We ran PET-OMat-S (machine-learned potential) on Zn2PI (P-6m2) (at 0.5 GPa) and found that its volume is 21.6 Å³ per atom.

When Ga5AlN5Sb (Cm, no. 8) is calculated with r2SCAN meta-GGA (remark: doubtful), the density of states within about 0.4 eV of the Fermi level is 0.102 states/eV per atom.

When Na4SrSe2I2 (P4/mmm, no. 123) is calculated with GGA-PBEsol, the mean electron mass is 0.27 electron masses.

When alpha-quartz SiO2 (P3221) is calculated with GGA-PBE, the lattice constant a is 5.023 Å, the lattice constant c is 5.511 Å, the density is 2.486 g/cm³, the mean distance to the nearest neighbour is 1.625 Å, the shortest distance from Si to its first shell of neighbours is 1.625 Å and the longest distance from Si to its first shell of neighbours is 1.628 Å. Measurements on it find a = 4.913, c = 5.405 Å (alpha-quartz, powder XRD) and a density of 2.65 g/cm³ (β-quartz (low-temperature form, trigonal), 293 K).

We ran r2SCAN+SOC on MoRu intermetallic (P-6m2, no. 187) (+2.4% biaxial strain in the (0001) plane) and found that its volume is 15.0 Å³ per atom.

We ran Stillinger-Weber (force field) on ordered Cd0.5Hg0.5Te (P-4m2, no. 115) and found that its shear modulus (Hill average) is 17.07 GPa, its Young's modulus (Hill average) is 45.15 GPa, its elastic constant C11 is 67.39 GPa, its elastic constant C12 is 26.27 GPa, its elastic constant C13 is 33.76 GPa and its elastic constant C33 is 59.77 GPa.

We ran GFN1-xTB (tight binding) on hcp Pd (remark: without LO-TO splitting) and found that its top optical phonon is 183 cm⁻¹.

We ran r2SCAN+rVV10 on SnCdO2 (tin cadmium oxide) (P4mm, no. 99) (on the lattice of SnGeO2) and found that its mean distance to the nearest neighbour is 2.124 Å and its mean distance from the Cd site to its 4 nearest neighbours is 2.217 Å.

We ran HSE06@PBE on Al4SbP3 (P-43m) (+2% uniaxial strain along [001], other dimensions held) and found that its calculated smallest direct gap is 1.220 eV.

When KCuH2O2 (Amm2, no. 38) is calculated with GGA-PBE, the volume is 12.5 Å³ per atom.

We ran PET-MAD-S 1.6 (machine-learned potential) on NbW2Mo2 (Fmmm) and found that its bulk modulus is 186 GPa.

We ran GGA-PBEsol on Li2PtIn intermetallic (F-43m, no. 216) and found that its density is 8.642 g/cm³, its mean distance to the nearest neighbour is 2.724 Å, its lattice constant a is 6.290 Å and its mean distance from the In site to its 8 nearest neighbours is 2.724 Å.

When TiTaNbMo3 intermetallic (Cmm2, no. 35) is calculated with r2SCAN meta-GGA, the volume is 16.4 Å³ per atom.

When Ba2CaWO6 (I4/m) is calculated with GGA-PBEsol (remark: without LO-TO splitting), the top optical phonon is 814 cm⁻¹. In the lab, it shows a highest zone-centre phonon of 834 cm⁻¹ (powder, Raman).

When Ba3SrTa2O9 (barium strontium tantalum oxide) (P-3m1, no. 164) (+1% biaxial strain in the (11-20) plane) is calculated with GGA-PBEsol, the strain normal to the (11-20) plane is -0.684 %.

We ran SevenNet-0 (machine-learned potential) on GePtF6 (R-3m, no. 166) and found that its volume is 17.4 Å³ per atom.

When Cu2TlSe2O10 (C2/m, no. 12) (+3% biaxial strain in the (001) plane, other dimensions held) is calculated with SevenNet-0 (machine-learned potential) (remark: doubtful: it relaxed to a cell whose proportions differ from the given one's by over 8%), the energy relative to the unstrained cell is 4.572 meV/atom and the mean in-plane stress, positive in tension is 1.363 GPa.

When Ag2CuSn intermetallic (Pmm2, no. 25) is calculated with GGA-PBEsol (remark: doubtful: the k-mesh, or the interpolation on it, may be too coarse), the density of states within about 0.2 eV of the Fermi level is 0.277 states/eV per atom.

We ran DFT-LDA on Sn5GePb4 (Imm2) and found that its energy of formation is 0.16 eV per atom.

When LuTaO4 (lutetium tantalum oxide) (Pc, no. 7) is calculated with HSE06@PBE, the calculated smallest direct gap is 5.667 eV.

When W2V2S5Te3 (Cm, no. 8) is calculated with PBE+D3(BJ), the volume is 19.3 Å³ per atom.

We ran HSE06@PBE on W2MoO9 (tungsten molybdenum oxide) (Cmmm, no. 65) (-2% biaxial strain in the (001) plane) and found that its calculated smallest direct gap is 2.729 eV.

When LiNbS2 (lithium niobium sulfide) (P-6m2, no. 187) is calculated with SevenNet-0 (machine-learned potential), the volume is 16.0 Å³ per atom. Measurements on LiNbS2 (P63/mmc) find a volume of 15.49 Å³/atom (diffraction).

When Hf4Ti2C3N3 (Pm, no. 6) (+2.25% shear strain between [001] and [010]) is calculated with TPSS, the density of states within about 0.4 eV of the Fermi level is 0.269 states/eV per atom.